Simulation summary

1. titanium molybdenum nitride Ti4MoN4 (space group I4/m), (001) face, 8.4 Å slab: HISS WF 2.93 eV
2. Y2SiGeO7 (space group P43): SevenNet-0+D3(BJ) (machine-learned potential) formation energy from the elements -3.02 eV per atom
3. 2H-VSe2 (space group P63/mmc), sheet, 2 layers: HLE17 WF 6.99 eV; vs measured: VSe2 (P-3m1): work function 5 eV (film, 1 layer, 300 K, synchrotron photoemission)
4. In5P4Sb, (010) surface slab, approximately 11 Å thick, {110} in cubic notation, with arsenic replacing the outermost phosphorus: HSEsol computed lowest direct bandgap 1.044 eV
5. Cs2AgAuCl5F (space group Fmm2): PBEsol formation energy from the elements -1.25 eV per atom
6. tin carbide SnC7 (space group P-43m): LDA effective mass of electrons 0.48 mₑ
7. magnesium zinc tin oxide MgZnSnO4 (space group Cm), neutral vacancy on the Sn sublattice (4-fold site), supercell size: 28 atoms: optB88-vdW net magnetic moment of the simulation cell (spin only) 3.998 μ_B, largest on-site spin moment 0.537 μ_B
8. In2NP (space group P3m1): HSE06 (remark: doubtful) computed E_gap (HOMO-LUMO) 0.065 eV
9. calcium manganese chloride CaMnCl6, neutral Mn-on-Cl antisite defect in a sheet, supercell size: 32 atoms: HSE06 (remark: doubtful: a label or description may not fit the structure that was computed) electron affinity χ 6.54 eV
10. Y4InSeS2 (space group I-4m2): PET-MAD-S 1.6 (machine-learned potential) isotropic aggregate V_S 2.507 km s⁻¹, elastic Debye temperature θ_D 287.1 K
11. barium magnesium germanide Ba2Mg6Ge3 (space group P31m), neutral vacancy on the Mg sublattice (10-fold site), 33-site supercell, all Δμ = 0 relative to the elemental phases: optB86b-vdW (remark: doubtful: it includes the strain energy of another functional's geometry) ΔE_f 1.19 eV
12. platinum boride PtB, (11-20) surface slab, approximately 9 Å thick: PBEsol computed energy gap 0.00 eV
13. WMoS3Se (space group Cm), sheet, 2 layers: r2SCAN+D3(BJ)-ATM (remark: doubtful) ionization energy 5.83 eV
14. LaYCd6 intermetallic (space group P4/mmm): HSE06 bulk modulus 57 GPa
15. platinum niobium telluride PtNb2Te6 (space group C2/m): rVV10 bulk modulus 34 GPa
16. Mg3Au2Zn4 (space group C2/m), (010) surface, 8.5 Å film: r2SCAN (remark: doubtful) N(E) within ~0.2 eV of E_F 0.452 states/eV per atom